When Y2SiO5 (C2/c) is measured, the bulk modulus is 108 GPa (polycrystal, impulse excitation). r²SCAN predicts that X2-Y2SiO5 in C2/c has a bulk modulus B of 99 GPa.
GGA-PBEsol gives Nb2BC in Cmcm a bulk modulus B of 280 GPa.
r²SCAN predicts that HfTiC in F-43m has a bulk modulus B of 146 GPa.
In the lab, SnWO4 (Pnna) shows a bulk modulus of 73.6 GPa (synchrotron powder XRD in a diamond-anvil cell). r2SCAN+rVV10 gives orthorhombic tin(II) tungstate a bulk modulus B of 89 GPa.
r²SCAN gives Zr2Co3Si in R-3m a bulk modulus B of 196 GPa.
r2SCAN+rVV10 predicts that GeSe2 (germanium(IV) selenide) in Fd-3m has a bulk modulus B of 49 GPa.
r²SCAN predicts that La2OCl4 in P21/m has a bulk modulus B of 37 GPa.
r²SCAN predicts that Ge2S3 in P-31m has a bulk modulus B of 14 GPa.
r²SCAN predicts that Hf2NbCo3 in R-3m has a bulk modulus B of 144 GPa.
r²SCAN gives Ir9Zn5GaSi3 in Amm2 a bulk modulus B of 251 GPa.
r²SCAN gives CoNiSb in F-43m a bulk modulus B of 124 GPa.
r2SCAN+U gives MnCrO4 in Cmcm a bulk modulus B of 63 GPa.
r²SCAN gives ThZrMn18Co20 in I4/m a bulk modulus B of 186 GPa.
r²SCAN gives Sr10Ca2Ga4Al10O32Te in I-4 a bulk modulus B of 93 GPa.
r²SCAN gives CsSc3Ru2Sn in I4/mmm a bulk modulus B of 34 GPa.
r²SCAN predicts that TiPt2Cd in Pmmn has a bulk modulus B of 189 GPa.